Crystal & Space group & System & experimental value & Method & Result \\
\hline
L21 TiNi$_2$Ga & - & - & volume = 12.71 Å³/atom (diffraction) & LAK & mean atomic volume 13.0 Å3/atom \\
Ca1 Cd1 Sn2 & P4/mmm, tetragonal & - & - & GGA-PBEsol & calculated bandgap energy 0.00 eV \\
Co3 Cu3 Fe1 Nb1 & P$\bar{4}$m2, tetragonal & - & - & MACE-MPA-0 (machine-learned potential) & C44 93.58 GPa \\
SiSn & Cm & -0.75% biaxial strain in the (001) plane & - & r2SCAN meta-GGA & largest Si–ligand distance in the first coordination shell 2.608 angstrom; strain along the (001) plane normal 0.497 % \\
wurtzite CdTe & P63mc & - & CdTe (F-43m): bulk modulus = 42.9 GPa & revPBE & K$_0$ 32 GPa \\
Si4 Ti1 V2 W1 & Pmm2, orthorhombic & - & - & GGA-PBEsol & length of lattice vector a 3.022 angstrom; unit-cell parameter b 7.808 angstrom; lattice constant c 4.625 angstrom; crystal density 6.785 g/cm³; mean nearest-neighbor separation 2.527 angstrom; shortest V–X distance (X in the first shell) 2.493 angstrom \\
CuAu-ordered Ga$_{0.5}$Al$_{0.5}$As & - & -3% [100] uniaxial strain & - & DFT-LDA & lattice constant c 5.689 angstrom; crystal density 4.694 g/cm³; mean nearest-neighbor separation 2.411 angstrom; shortest As–X distance (X in the first shell) 2.409 angstrom; largest As–ligand distance in the first coordination shell 2.431 angstrom; mean ε$_{trans}$ 0.731 % \\
Co3 Cu2 Ni3 & P4mm, tetragonal & - & - & MACE-MPA-0 (machine-learned potential) & lowest q = 0 optical phonon frequency ν$_{opt}$ (minus sign if imaginary) 136.0 cm⁻¹ \\